1. BiSbSe2Te [#10], freestanding sheet, 2 monolayers: PBEsol+D3(BJ) computed smallest direct gap 0.563 eV; vs experiment: bulk BiSbSe2Te (alloy, R-3m): band gap = 0.26 eV (5 K, onset of infrared transmittance)
2. AlBN2(11-20) [#156], 8.6-Å-thick slab: HSEsol computed smallest direct gap 3.944 eV
3. CdCl2 [#166]: LAK computed smallest direct gap 4.558 eV; vs experiment: band gap = 6.4 eV (single crystal, near-normal-incidence reflectance)
4. low cristobalite (SiO2), (100)-oriented surface, 5.0-Å-thick slab: DFT-LDA computed smallest direct gap 6.916 eV; vs experiment: bulk SiO2 (P42/mnm): optical gap = 8.75 eV (single crystal, 290 K, optical absorption threshold)
5. metacinnabar (HgS), (110)-oriented surface, 16.6-Å-thick slab: r2SCAN meta-GGA computed smallest direct gap 0.516 eV; vs experiment: HgS (F-43m): optical gap = 0.54 eV (film, absorption edge from transmission and reflection)
6. BiSbSeTe2 [#160], freestanding sheet, 2 monolayers: HSE06@PBE computed smallest direct gap 0.733 eV
7. HfNF [F-43m], (110) surface, 9.1 Å film: GGA-PBEsol computed smallest direct gap 3.381 eV
8. GeSi2C2Sn [P3m1], (11-20) surface, 3.5 Å film: GGA-PBE computed smallest direct gap 0.948 eV
9. InN(11-20), 9.0-Å-thick slab: HSE06 hybrid DFT computed smallest direct gap 1.173 eV; vs experiment: bulk InN (wurtzite, P63mc): band gap = 0.7 eV (298 K, approximate)
10. 6R-PbI2, freestanding sheet, 2 monolayers: r²SCAN+rVV10 computed smallest direct gap 2.877 eV; vs experiment: PbI2 (P63mc): optical gap = 2.58 eV (nanostructure, 3 layers, 3 nm, 4 K, exciton photoluminescence peak wavelength)
11. Ga2AlAs2Sb [#31]: GGA-PBEsol computed smallest direct gap 0.529 eV
12. RbLaCl4 [R-3m], (11-20) surface, 10.2 Å film: PBE0@PBE (remark: doubtful) computed smallest direct gap 8.348 eV